Calculations on Zr4CAs4 (I4/mmm) with DFT (PBEsol) yield a volume per atom of 25.7 Å3/atom.
With DFT (PBEsol), we obtain for ZrTiSi2 (Pmmm) (at 8 GPa) a volume per atom of 15.0 Å3/atom.
With PET-MAD-S 1.6 (machine-learned potential), we obtain for intermetallic TaWAl6 (C2/m) a bulk modulus B of 142 GPa.
With PBE+D3(BJ), we obtain for PtTe (platinum telluride) (R-3m) (+2% biaxial strain in the (0001) plane) a mean density of states in a window of roughly ±0.2 eV centred on EF of 0.481 states/eV per atom, an average band velocity magnitude at EF of 8.139 10⁵ m/s, a strain-induced change in total energy of 8.313 meV/atom and a mean in-plane stress σ∥ (positive = tensile) of 3.192 GPa.
Calculations on Pb2MgSe2Te (Imm2) (+1.5% biaxial strain in the (010) plane) with PBE0@PBE yield a calculated band-gap energy of 1.74 eV.
Calculations on Al3Ga3NP5 (Cm) with GFN1-xTB (tight binding) yield a bulk modulus B of 71 GPa.
Calculations on V2InC (vanadium indium carbide) (P63/mmc) (+3% uniaxial strain along [1-100]) with DFT (PBEsol) yield a volume per atom of 13.2 Å3/atom.
With PET-MAD-S 1.6 (machine-learned potential), we obtain for Ga3Al5As8 (gallium aluminum arsenide) (P3m1) (+2.4% biaxial strain in the (11-20) plane, other dimensions held) a strain-induced change in total energy of 12.96 meV/atom and a mean in-plane stress σ∥ (positive = tensile) of 3.605 GPa.
With AM05, we obtain for Hf3ZrO8 (hafnium zirconium oxide) (P-4m2) a calculated band-gap energy of 4.24 eV.
Calculations on LaYAl2O6 (lanthanum yttrium aluminum oxide) (R32) (+2.4% biaxial strain in the (0001) plane) with HSE06@PBE yield a calculated band-gap energy of 6.72 eV.
With DFT (PBE), we obtain for γ′-Ni2Fe2N (-1.2% biaxial strain in the (001) plane) a net spin moment of 1.26 μB per atom.
Calculations on marcasite FeS2 (+0.8% uniaxial strain along [001]) with PET-OMat-S (machine-learned potential) yield a volume per atom of 13.6 Å3/atom. Experimentally, unstrained FeS2 (Pnnm) has a volume of 13.61 Å³/atom (diffraction).
Calculations on Ca2InTaO6 (calcium indium tantalum oxide) (P4/mmm) with r²SCAN+D3(BJ) yield a volume per atom of 13.2 Å3/atom.
With MACE-MPA-0 (machine-learned potential), we obtain for Sc2AlGaO6 (scandium aluminum gallium oxide) (R3) a heat of formation of -3.07 eV per atom.
Calculations on PSe (P-3m1) with B3LYP (remark: doubtful: the step to a band edge, which was taken from another method's bands, may not hold here) yield a calculated direct gap Eg,dir of 0.490 eV.
With DFT (PBEsol), we obtain for intermetallic LaAuCdCu (F-43m) (at 2 GPa) a calculated band-gap energy of 0.00 eV.
With DFT (PBEsol), we obtain for shandite Sn2Co3S2 (-1% biaxial strain in the (11-20) plane) a net spin moment of 0.13 μB per atom. In experiments on unstrained Sn2Co3S2 (R-3m), the saturation moment per atom is 0.1286 μB (single crystal, 2 K, SQUID magnetometry).
With SevenNet-l3i5 (machine-learned potential), we obtain for vacancy-ordered double perovskite Cs2WCl6 (Fm-3m) a bulk modulus B of 10 GPa.
Calculations on HfTaWC3 (hafnium tantalum tungsten carbide) (C2/c) with DFT (PBE) yield a calculated band-gap energy of 0.00 eV.
With PET-OMat-S (machine-learned potential), we obtain for LaCrGe3 (P63/mmc) (-3% uniaxial strain along [11-20]) a strain-induced change in total energy of 10.14 meV/atom and a uniaxial stress (tension positive) of -5.683 GPa.
Calculations on BiVO4 (bismuth vanadium oxide) (P4/nbm) (-1% biaxial strain in the (001) plane) with hybrid DFT (HSE06) yield a calculated direct gap Eg,dir of 2.307 eV.
Calculations on Hf2Zr2C3N (R-3m) (-0.5% biaxial strain in the (0001) plane) with DFT (r2SCAN) yield an a-axis lattice constant of 3.270 angstrom, a lattice parameter c of 32.28 angstrom, a ρ of 9.820 g cm⁻³, a mean nearest-neighbour distance of 2.283 angstrom, a minimum first-shell distance around N of 2.332 angstrom and a maximum distance from N to its first-shell neighbors of 2.332 angstrom.
With vdW-DF-C09, we obtain for intermetallic TaRu3 (Pm-3m) a volume per atom of 14.4 Å3/atom.
With DFT (PBE), we obtain for ZrCo3B2 (zirconium cobalt boride) (P6/mmm) a mean density of states in a window of roughly ±0.2 eV centred on EF of 0.563 states/eV per atom.
With mBJ, we obtain for PbWO5 (lead tungsten oxide) (Pm) (on the lattice of HfWO5) an effective mass of electrons of 0.54 m_e.
With PET-OMat-S (machine-learned potential), we obtain for Bi (P4/nmm) a volume per atom of 35.2 Å3/atom. Experiment gives Bi (R-3m) a volume of 35.38 Å³/atom (diffraction).
With rigid-ion Morse (force field), we obtain for orthorhombic TiCaO3 (-1% biaxial strain in the (001) plane) a volume per atom of 11.1 Å3/atom. Experimentally, unstrained TiCaO3 (Pnma) has a volume of 11.18 Å³/atom (298 K, diffraction).
Calculations on HfWNb2Si4 (hafnium tungsten niobium silicide) (Pmmm) (at 20 GPa) with DFT (PBE) yield an a-axis lattice constant of 3.500 angstrom, a lattice parameter b of 4.476 angstrom, a lattice parameter c of 7.364 angstrom, a ρ of 9.508 g cm⁻³, a mean nearest-neighbour distance of 2.526 angstrom and a mean bond length between the W site and its 12 nearest neighbours of 2.742 angstrom.
Calculations on HfTiS4 (hafnium titanium sulfide) (P-3m1) (+2.4% uniaxial strain along [0001]) with optB88-vdW yield a lowest Γ-point phonon frequency excluding acoustic modes (imaginary reported as negative) of -74.27 cm^-1.
With DFT (PBE), we obtain for intermetallic TbCoGa5 (P4/mmm) (+3.6% biaxial strain in the (100) plane, other dimensions held) a net spin moment of 0.81 μB per atom.
With hybrid DFT (HSE06), we obtain for a sheet of HfSeTe (+1.2% biaxial strain in its plane) a calculated band-gap energy of 0.37 eV.
Calculations on GeSi5 (C2/m) (+2% uniaxial strain along [010], other dimensions held) with optB88-vdW yield a calculated band-gap energy of 0.54 eV.